Task: estimate the HSE06 result for CaFeOS in P63mc (remark: not the ground state).
Answer: maximum spin magnetic moment on a single atom 3.244 μ_B

Task: estimate the r2SCAN+D3(BJ) result for a neutral Se vacancy (next to 3 Ti) in TiSn2S4Se2 in P3m1 (36-atom cell).
Answer: maximum spin magnetic moment on a single atom 0.583 μ_B

Q: What does PW91 give for cubic rubidium potassium chromium fluoride Rb2KCrF6 in Fm-3m?
A: The maximum spin magnetic moment on a single atom is 2.771 μ_B.

Experiment gives MnBi2Te4 (R-3m) an ordered moment of 4.04 μB (for Mn, 10 K, neutron powder diffraction).
Task: estimate the PBE+D3(BJ) result for rhombohedral manganese bismuth telluride MnBi2Te4 in R-3m.
Answer: maximum spin magnetic moment on a single atom 4.170 μ_B

Q: What does PBEsol give for a sheet of NiTiCl6 in R3 (1 layer)?
A: The maximum spin magnetic moment on a single atom is 1.389 μ_B.

Task: estimate the r2SCAN result for a P atom occupying an O lattice site (P_O) (site 3 of 4) in monoclinic barium strontium titanium oxide BaSrTi2O6 in Cm (16.7% P doping).
Answer: maximum spin magnetic moment on a single atom 0.369 μ_B

Task: estimate the LDA result for rhombohedral titanium vanadium oxide TiVO3 in R3c.
Answer: maximum spin magnetic moment on a single atom 1.208 μ_B

Q: What does r2SCAN give for a (101)-oriented CuAl2-type CrSb2 surface (slab thickness = 4.3 Å)?
A: The maximum spin magnetic moment on a single atom is 3.938 μ_B.

Q: What does RPBE give for a freestanding sheet of hafnium titanium vanadium oxide HfTiV2O8?
A: The maximum spin magnetic moment on a single atom is 1.010 μ_B.

Q: What does AM05 give for SrFe4Sb12 in Im-3?
A: The maximum spin magnetic moment on a single atom is 0.584 μ_B.

Q: What does PBEsol give for an As atom occupying a S lattice site (As_S) in a sheet of gallium sulfide GaS (site fraction 1/18)?
A: The maximum spin magnetic moment on a single atom is 0.171 μ_B.

Task: estimate the PBE+D3(BJ) result for Zn substituting for Au in AuBr in P42/ncm (1 in 16).
Answer: maximum spin magnetic moment on a single atom 0.191 μ_B

Experiment gives CrSiTe3 (R-3) an ordered moment of 2.86 μB (layered rhombohedral, single crystal, for Cr, 2 K, dc magnetization).
Q: What does rev-vdW-DF2 give for rhombohedral CrSiTe3 in R-3?
A: The maximum spin magnetic moment on a single atom is 3.020 μ_B.

In experiments on NiO (R-3m), the ordered moment is 1.8 μB (NaCl type, rhombohedrally distorted, for Ni).
Task: estimate the SCAN result for rhombohedral nickel oxide NiO in R-3m.
Answer: maximum spin magnetic moment on a single atom 1.568 μ_B

Task: estimate the LDA result for a (110)-oriented tetragonal intermetallic TiAu2 surface in I4/mmm (slab thickness = 4.8 Å).
Answer: maximum spin magnetic moment on a single atom 0.000 μ_B

Task: estimate the PBE result for a neutral Ba-site vacancy (V_Ba) in monoclinic barium lead titanium oxide Ba2PbTiO6 in Cm (30-atom supercell).
Answer: maximum spin magnetic moment on a single atom 0.158 μ_B

Q: What does r2SCAN give for a neutral Sb-site vacancy (V_Sb) (site 2 of 3) in trigonal Al6PAs2Sb3 in P3m1 (48-atom supercell)?
A: The maximum spin magnetic moment on a single atom is 0.122 μ_B.

Task: estimate the r2SCAN result for a neutral Sc-site vacancy (V_Sc) in cubic cadmium scandium oxide CdSc2O4 in Fd-3m (28-atom supercell).
Answer: maximum spin magnetic moment on a single atom 0.493 μ_B

Task: estimate the PBE result for a neutral Zr-site vacancy (V_Zr) in monoclinic zirconium titanium oxide ZrTi3O8 in Cm (48-atom supercell).
Answer: maximum spin magnetic moment on a single atom 0.447 μ_B

Task: estimate the PBEsol result for a (001)-oriented orthorhombic vanadium oxide VO2 surface in Pnma (slab thickness = 16.8 Å).
Answer: maximum spin magnetic moment on a single atom 1.123 μ_B

Task: estimate the HSEsol result for a Tl atom occupying a Hg lattice site (Tl_Hg) in rhombohedral MgHgSeTe in R3m (14.3% Tl doping).
Answer: maximum spin magnetic moment on a single atom 0.109 μ_B

Task: estimate the PBEsol result for neutral interstitial F (F_i) in villiaumite (NaF) (32-atom supercell).
Answer: maximum spin magnetic moment on a single atom 0.437 μ_B

Task: estimate the PBE result for a neutral Sc-site vacancy (V_Sc) in trigonal scandium aluminum nitride ScAlN2 in P3m1 (36-atom supercell).
Answer: maximum spin magnetic moment on a single atom 0.446 μ_B

Measurements on FeBr3 (R-3) find an ordered moment of 4.9 μB (single crystal, for Fe, 4.8 K, single-crystal neutron diffraction).
Q: What does PBE give for rhombohedral iron bromide FeBr3 in R-3?
A: The maximum spin magnetic moment on a single atom is 3.710 μ_B.